crystal	symmetry	case	functional	remark	result	observed
cubic Al$_{4}$Sb$_{3}$As	P$\bar{4}$3m, No. 215	-	DFT (PBEsol)	-	volume 28 Å³/atom	-
Zr2N2S	P-3m1	-1.5% biaxial strain in the (0001) plane	DFT (PBEsol)	-	volume 14 Å³/atom	unstrained Zr2N2S (P-3m1): volume = 14.43 Å³/atom (diffraction)
cubic TaTiMo$_{2}$	Fm$\bar{3}$m, No. 225	-	DFT (r2SCAN)	-	phonon-limited resistivity at 300 K 14 μΩ cm	-
hcp Re	P63/mmc	-2.4% biaxial strain in the (0001) plane	DFT (PBEsol)	without LO-TO splitting	top optical phonon 130 cm-1	-